First-principles data

Ti2Pd2InSb [Fdd2] by HISS => calculated widest gap near the Fermi level 0.651 eV, calculated gap between filled and empty levels 0.651 eV
ilmenite-type zinc tin trioxide [R-3], point defect Cr(Sn), 1 in 8 by SOGGA11 (remark: doubtful) => calculated widest gap near the Fermi level 1.390 eV [experimental value: undoped ZnSnO3 (R-3): band gap = 3.7 eV (powder, optical absorption)]
potassium hexachloromanganate(II) [Im-3m], point defect V(Cl) (q = 0), 44-atom cell by HSE06 => calculated widest gap near the Fermi level 3.139 eV, calculated gap between filled and empty levels 0.971 eV, net spin moment of the cell 19 μB, largest spin moment on one atom 4.619 μB
zinc blende gallium mononitride, point defect Cr(Ga), 6.25% Cr by r2SCAN+rVV10 => calculated widest gap near the Fermi level 1.613 eV, calculated gap between filled and empty levels 0.000 eV [experimental value: undoped GaN (zincblende, F-43m): band gap = 3.3 eV (low temperature)]
P4N3Cl11 [R3] by HSE06 => calculated widest gap near the Fermi level 4.020 eV, calculated gap between filled and empty levels 4.020 eV
CsCuZnSe2 [Cmme] by PBEsol+D3 => calculated widest gap near the Fermi level 1.765 eV, calculated gap between filled and empty levels 1.765 eV
SbS2, point defect Te(S) (next to 1 Sb) in a sheet, 1 in 20 by HSE06 (remark: doubtful: the cells may differ in a second way, such as a distortion that only some of them made, so their differences needn't come from the stated change) => calculated widest gap near the Fermi level 2.202 eV, calculated gap between filled and empty levels 2.202 eV
MgAg2GeO4 [I-4], point defect Ga(Mg), 1 in 4 by r2SCAN+D3(BJ)-ATM => calculated widest gap near the Fermi level 0.722 eV, calculated gap between filled and empty levels 0.000 eV
WMo3S6Te2 [P3m1] by HSE06 => calculated widest gap near the Fermi level 0.858 eV, calculated gap between filled and empty levels 0.858 eV
CsAgPSe3 [P21/c], point defect V(Se) (q = 0) (site 2 of 3), 24-atom cell by LAK => calculated widest gap near the Fermi level 2.143 eV, calculated gap between filled and empty levels 2.143 eV [experimental value: undoped CsAgPSe3 (P21/c): band gap = 2.55 eV (powder, 295 K, diffuse reflectance)]
Cd3SSeTe [P63mc], point defect O(S), 1 in 6 by B3PW91 (remark: doubtful) => calculated widest gap near the Fermi level 0.902 eV
tetragonal perovskite strontium hafnium oxide, point defect Bi(Hf), 1 in 8 by DD-r2SCANH => calculated widest gap near the Fermi level 2.401 eV, calculated gap between filled and empty levels 0.000 eV [experimental value: undoped SrHfO3 (cubic perovskite, Pm-3m): band gap = 6.1 eV]
CrAsTe [P213], point defect Te(As) (q = 0), 24-atom cell by PBEsol (remark: doubtful: the moment doesn't fit the electron count, so bands are partly filled on this k-mesh) => calculated widest gap near the Fermi level 0.597 eV
MgZn3Se4 [P-43m] by HSE06 => calculated widest gap near the Fermi level 2.647 eV, calculated gap between filled and empty levels 2.647 eV
KHO [P21/c], point defect Cu(i) (q = 0), 24-atom cell by DSH => calculated widest gap near the Fermi level 3.040 eV, calculated gap between filled and empty levels 2.928 eV, net spin moment of the cell 1 μB, largest spin moment on one atom 0.080 μB
Y2CS [P63/mmc], Si substituting for C, 1 in 8 by HSE06 => calculated widest gap near the Fermi level 0.227 eV, calculated gap between filled and empty levels 0.227 eV
ZnTe [P6422], Sn substituting for Zn, 1 in 12 by r2SCAN => calculated widest gap near the Fermi level 0.516 eV, calculated gap between filled and empty levels 0.516 eV [experimental value: undoped ZnTe (F-43m): band gap = 2.26 eV (bulk)]
rock-salt PbTe [Fm-3m], P substituting for Pb, 1 in 16 by HSE06 => calculated widest gap near the Fermi level 1.268 eV, calculated gap between filled and empty levels 0.000 eV [experimental value: undoped PbTe (rock salt, Fm-3m): band gap = 0.32 eV (300 K)]
zinc-blende ZnS [F-43m], B substituting for Zn, 1 in 27 by DD-RSH-CAM => calculated widest gap near the Fermi level 3.114 eV, net spin moment of the cell 1 μB, largest spin moment on one atom 0.102 μB [experimental value: undoped ZnS (β, zincblende, F-43m): band gap = 3.84 eV]
Cd6SnSi5P9As3 [P1], close pair by HSE06 => calculated widest gap near the Fermi level 1.917 eV, calculated gap between filled and empty levels 1.917 eV, interaction energy of the pair (negative for attraction) 0.032 eV
Li2BF5 [I41/amd] by PBEsol0 => calculated widest gap near the Fermi level 10.76 eV, calculated gap between filled and empty levels 10.76 eV
monoclinic Ba2BiSbO6, point defect Hf(Bi), 1 in 4 by r2SCAN+rVV10 => calculated widest gap near the Fermi level 2.281 eV, calculated gap between filled and empty levels 0.000 eV
Hf3ZrS2Se6 [P3m1], point defect P(S) (site 1 of 2), 1 in 8 by r2SCAN+rVV10 (remark: doubtful) => calculated widest gap near the Fermi level 0.296 eV
Ge3SeTe2 [P3m1] by optB86b-vdW => calculated widest gap near the Fermi level 0.475 eV, calculated gap between filled and empty levels 0.475 eV
Li2YBiTe4 [P2/m], point defect Li(Te) (q = 0) (next to 2 Bi, 3 Li and 1 Y), 32-atom cell by r2SCAN+D3(BJ) => calculated widest gap near the Fermi level 0.393 eV, calculated gap between filled and empty levels 0.190 eV
Mg3GeSi4N8 [C2], point defect V(Si) (q = 0) (site 1 of 3), 32-atom cell by HSE06 => calculated widest gap near the Fermi level 1.251 eV, calculated gap between filled and empty levels 1.251 eV
Pb7Se3Te4 [Cm], point defect Cd(Pb) (site 2 of 7), 1 in 21 by HISS => calculated widest gap near the Fermi level 0.961 eV, calculated gap between filled and empty levels 0.961 eV
Ga8P5As3 [P3m1] by PBEsol => calculated widest gap near the Fermi level 0.827 eV, calculated gap between filled and empty levels 0.827 eV
Cu2Al2S3Te [C2], point defect Sb(Te), 1 in 4 by r2SCAN+D3(BJ) => calculated widest gap near the Fermi level 1.117 eV, calculated gap between filled and empty levels 0.067 eV
copper silver sulfide [Cmcm], point defect Mg(Cu), 12.5% Mg by N12 => calculated widest gap near the Fermi level 0.388 eV, calculated gap between filled and empty levels 0.000 eV [experimental value: undoped AgCuS (room-temperature orthorhombic (beta), Cmc21): band gap = 0.9 eV (optical diffuse reflectance)]
Pb2CdSTe2 [P-3m1] by HSE06 => calculated widest gap near the Fermi level 0.756 eV, calculated gap between filled and empty levels 0.756 eV
NiWO4 [P2/c] by HSE06 (remark: not the ground state) => calculated widest gap near the Fermi level 3.629 eV, calculated gap between filled and empty levels 3.629 eV, largest spin moment on one atom 1.757 μB [experimental value: band gap = 3.0 eV (monoclinic wolframite, powder, 300 K, optical absorption), ordered moment = 2.25 μB (for Ni, by neutron diffraction, on a single crystal)]